DFT results

## β-MnS in F-43m, No. 216
HSE06 results
calculated minimum direct energy gap: 3.34 eV

## CuMgTiO4 (copper magnesium titanium oxide) in Imma, No. 74
r2SCAN+U, with HSE06's ε∞ results
static dielectric constant ε0: 80.6

## Heusler LiNi2Sn, (111) surface, spin-unpolarized
r²SCAN results
specific surface energy: 1.21 J/m^2

## Bi6UO12 (bismuth uranium oxide) in R-3, No. 148, (11-20) surface
r²SCAN results
valence band maximum below the vacuum level: 5.34 eV

## Ba2CaSc2S6 in C2/c
r²SCAN results
mass density: 3.69 g/cm^3
energy of cohesion: 5.22 eV per atom

## Si8Sb6As8Te9 in P312, No. 149
rev-vdW-DF2 results
net magnetization: 0.00 μB/atom

## PtGeS in Pca2_1, No. 29
r2SCAN+D4 results
G-modulus: 88 GPa
modulus of elasticity in tension: 222 GPa

## β′-AgCd
r2SCAN+rVV10 results
mass density: 9.98 g/cm^3
energy of cohesion: 2.32 eV per atom
DOS(EF): 0.247 per eV per atom

## PbLa2S4 in I-42d, (100) surface
r2SCAN+rVV10 results
specific surface energy: 0.67 J/m^2

## BiAsO3 in P2_1/c, No. 14
r2SCAN+D4 results
atomic volume: 15.0 A^3/atom

## β-Na2S2 in P6_3/mmc, No. 194
r2SCAN+rVV10 results
net magnetization: 0.00 μB/atom

## intermetallic RaAu in Cmcm, No. 63
isotropic Eliashberg theory in r2SCAN results
r2SCAN superconducting transition temperature from isotropic Eliashberg theory: 0.0 K

## Ba6O5 (barium oxide) in P4/mmm, No. 123, spin-orbit: if heavy
r2SCAN with the coupling to phonons results
Sommerfeld coefficient γ (r2SCAN, SOC-corrected where applicable): 11.40 mJ/(mol K²)

## Na2MgTe2 in Cmc21
r²SCAN results
net magnetization: 0.00 μB/atom

## CaIn2SnN4 in Pmn21
r²SCAN results
calculated minimum direct energy gap: 0.88 eV

## KCaHS in R3m, No. 160
PBEsol results
bulk modulus B0: 25 GPa

## LiCaPO4 in P31c, No. 159
DD-r2SCANH results
calculated band-gap energy: 9.16 eV

## Fe2O3 (iron oxide) in C2/m, No. 12
r2SCAN+U results
atomic volume: 11.9 A^3/atom
experiment: Fe2O3 (R-3c): volume 10.06 Å³/atom (diffraction)

## ThCoBi in F-43m, (310) surface, no spin
r²SCAN results
specific surface energy: 1.15 J/m^2

## Ga3Al4 in R-3m
r²SCAN results
ρ0λ: 7.4 10⁻¹⁶ Ω m²
ρ0λ along the optimal transport axis: 6.9 10⁻¹⁶ Ω m²
resistivity times electron mean free path along the axis where the product is largest: 8.6 10⁻¹⁶ Ω m²
transport spin polarisation Pt (negative for minority spin): 0.00 %

## monoclinic LiVO3 in C2/c
DD-r2SCANH results
Eg^dir − Eg (DD-r2SCANH): 0.13 eV

## CrRhF6 in P312
r2SCAN+U results
net magnetization: 0.00 μB/atom

## LiCo4GaO8 (lithium cobalt gallium oxide) in P2_13, No. 198
r2SCAN+U results
maximum magnetic moment on an individual atom: 2.77 μB
saturation magnetic polarisation Js: 0.00 T
energy of the lowest non-ferromagnetic order relative to the ferromagnetic state: -26 meV per magnetic atom

## MgHf6N8 (magnesium hafnium nitride) in Fm-3m, No. 225
r²SCAN results
bulk modulus B0: 256 GPa